DFT results

We ran SevenNet-l3i5 (machine-learned potential) on Ga₅AlN₆ (Cm) and found that its mean atomic volume is 12 A^3/atom.
We ran DFT-PBEsol on AuO₂ (Fm-3m) and found that its mean atomic volume is 11 A^3/atom.
When InS (P-6m2) is calculated with HSE06@PBE, the theoretical minimum vertical band gap is 1.447 eV. As measured, InS (Pnnm) has a smallest direct gap of 2.44 eV (single crystal, 300 K, optical measurements).
We ran PET-OMat-S (machine-learned potential) on LaRu2FeO6 (R3) and found that its C44 is 48.54 GPa, its νH is 0.380, its longitudinal wave speed cL in a polycrystal is 5.753 km/s, its shear sound speed (polycrystalline) is 2.532 km/s and its Debye temperature derived from elastic moduli is 373.1 K.
When In₃GaPSb₃ (Pmm2) (under biaxial strain of +2.25% in the (001) plane, other dimensions fixed) is calculated with r2SCAN+D3(BJ)-ATM, the total energy per atom referenced to zero strain is 10.41 meV/atom and the average in-plane stress (tensile positive) is 2.312 GPa.
We ran revTPSS on Hf₃RuN₄ (R-3m) and found that its DOS within ~0.2 eV of EF is 0.233 states/eV per atom.
We ran PBE+D3(BJ) on BiSb₃SeTe₅ (Cm) ((100) plane strained biaxially by -1.5%) and found that its longest Bi bond length in the first coordination shell is 3.141 Å and its strain along the (100) plane normal is 1.622 %.
We ran SevenNet-0 (machine-learned potential) on InScS₃ (P6₃/mmc) and found that its mean atomic volume is 24 A^3/atom.
When PbGe₄Se₃Te₂ (R3m) ((0001) plane strained biaxially by +2.4%) is calculated with SevenNet-0 (machine-learned potential), the total energy per atom referenced to zero strain is 6.642 meV/atom and the average in-plane stress (tensile positive) is 1.631 GPa.
We ran DFT (LDA) on In2GaN3 (P3m1) (+1.5% shear strain between [1-100] and [0001]) and found that its total energy per atom referenced to zero strain is 0.554 meV/atom and its shear stress component is 0.841 GPa.
When CuYS₂ (Pnma) is calculated with optB88-vdW (remark: doubtful: it includes the strain energy of another functional's geometry), the E_form is -1.5 eV/atom.
We ran HSE06@PBE on MgZn₃O₄ (Pmm2) ((001) plane strained biaxially by +0.75%) and found that its theoretical minimum vertical band gap is 2.900 eV. Experiment gives Mg0.25Zn0.75O (alloy, wurtzite, P63mc) a band gap of 3.8 eV (film, 300 K, optical absorption).
When HfPtSi2 (Pmma) is calculated with rSCAN, the DOS within ~0.2 eV of EF is 0.474 states/eV per atom.
We ran PET-OMat-S (machine-learned potential) on Sc₆Cr₂CN (Fm-3m) and found that its softest optical mode frequency at q = 0 (negative if unstable) is -68.66 cm⁻¹.
When AlTaO4 (P-4m2) is calculated with DFT-PBEsol, the mean atomic volume is 10 A^3/atom. Measurements on AlTaO4 (C2/m) find a volume of 11.73 Å³/atom (diffraction).
We ran PET-OMAD-S (machine-learned potential) on TaNbSe₈ (P422) ((001) plane strained biaxially by -0.75%) and found that its total energy per atom referenced to zero strain is 1.019 meV/atom and its average in-plane stress (tensile positive) is -1.009 GPa.
When DyCo₅Ni₄Ge₄ (I4/mcm) is calculated with DFT-PBE, the unit-cell parameter a is 7.857 Å and the unit-cell edge length c is 11.79 Å.
We ran r2SCAN+D3(BJ) on AlB₇N₈ (Pmm2) and found that its unit-cell parameter a is 2.570 Å, its b lattice parameter is 12.95 Å, its unit-cell edge length c is 4.517 Å, its density is 2.372 g/cc and its mean nearest-neighbour distance is 1.473 Å.
When Sc3GaN4 (P63mc) is calculated with DFT (LDA) (remark: doubtful: it includes the strain energy of another functional's geometry), the E_form is -1.8 eV/atom.
We ran DFT (r2SCAN) on AgAuSn (I4/mmm) and found that its mean atomic volume is 20 A^3/atom.
When Si₃C (Pmn2₁) is calculated with GFN1-xTB (tight binding), the mean atomic volume is 16 A^3/atom.
When Mn2FeNi3 (Pmmm) (+6.75% shear strain between [010] and [100]) is calculated with LAK, the DOS within ~0.2 eV of EF is 0.474 states/eV per atom, the spin polarization near the Fermi level is -50.71 % and the largest local magnetic moment (spin contribution) is 3.664 μB.
When MnTe (P63/mmc) (+2% uniaxial strain along [11-20], other dimensions held) is calculated with DFT-PBEsol (remark: not the ground state), the magnetic moment is 1.9 μ_B/atom.
We ran PET-OMat-S (machine-learned potential) on cubic CdS (F-43m) (remark: without LO-TO splitting) and found that its ω_max(Γ) is 217 cm⁻¹. In experiments on CdS (F-43m), the highest zone-centre phonon is 246 cm⁻¹ (film, 4.1 nm, 100 K, in situ resonant Raman).